According to GGA-PBEsol, ZnFe5 [No. 123] has a calculated band gap of 0.00 eV.
According to HSE, PbCdF6 [No. 148] (6 GPa) has a calculated band gap of 4.53 eV.
At the HSE06@PBE level, InAlMgS2Te2 [No. 5] shows a calculated band gap of 2.19 eV.
According to rev-vdW-DF2, MoVS2Se2 [No. 160] (-2.4% biaxial strain parallel to (0001), zero out-of-plane strain) has a calculated band gap of 0.00 eV.
According to LDA, Sn2CuZnO6 [No. 146] has a calculated band gap of 0.00 eV.
At the revPBE0 level, BaAl2Si2O8 [P-3] shows a calculated band gap of 7.64 eV.
According to MVS, WLuBa2O6 [No. 123] (uniaxially strained by -1% along [100]) has a calculated band gap of 0.00 eV.
At the LDA level, Ag2SrSiTe4 [No. 23] shows a calculated band gap of 0.00 eV.
At the HSE12s+SOC level, Ir2Pd3RuSi3 [No. 44] shows a calculated band gap of 0.00 eV.
At the HSE level, FePd3Ni4 [I4/mmm] shows a calculated band gap of 0.00 eV.
According to r²SCAN, ordered Hg0.25Cd0.75Se0.5Te0.5 [No. 160] (-1% equibiaxial strain in (10-10)) has a calculated band gap of 0.19 eV.
At the GGA-PBEsol level, SnAl3IrY3Ge [No. 174] (uniaxially strained by -1.5% along [11-20]) shows a calculated band gap of 0.00 eV.
At the GGA-PBEsol level, Pd12Pt3Fe [No. 123] shows a calculated band gap of 0.00 eV.
According to HSE03, AlCo3WZr2Ge2 [No. 6] has a calculated band gap of 0.00 eV.
At the r²SCAN+SOC level, 1T-niobium(IV) telluride [No. 164] shows a calculated band gap of 0.00 eV. Experiment gives NbTe2 (C2/m) a band gap of 0 eV (a metal, no gap).
At the RS-DDH level, LaHI2 [No. 160] shows a calculated band gap of 4.24 eV.
According to optPBE-vdW, TiSb3P [No. 6] (uniaxially strained by +3% along [010]) has a calculated band gap of 0.00 eV.
At the HISS level, ZrCrAs [Pnma] shows a calculated band gap of 0.00 eV.
According to sX-LDA, Sc4SeSTe4 [Pm] has a calculated band gap of 1.07 eV.
According to r²SCAN, Hg2PdK2Cl8 [No. 12] has a calculated band gap of 1.91 eV.
At the AM05 level, A15 Nb3Al [Pm-3n] (at 3 GPa) shows a calculated band gap of 0.00 eV. Measurements on Nb3Al (Pm-3n) at ambient pressure find a band gap of 0 eV (a metal, no gap).
According to HSE, CuPdCa2P2 [No. 187] (+2% equibiaxial strain in (0001)) has a calculated band gap of 0.00 eV.
At the HSE level, Ge2S2SeTe [Cm] shows a calculated band gap of 0.00 eV.
According to HISS, Ga2PbSe2Te2 [No. 66] (with the lattice vectors of BaGa2Se2Te2) has a calculated band gap of 2.08 eV.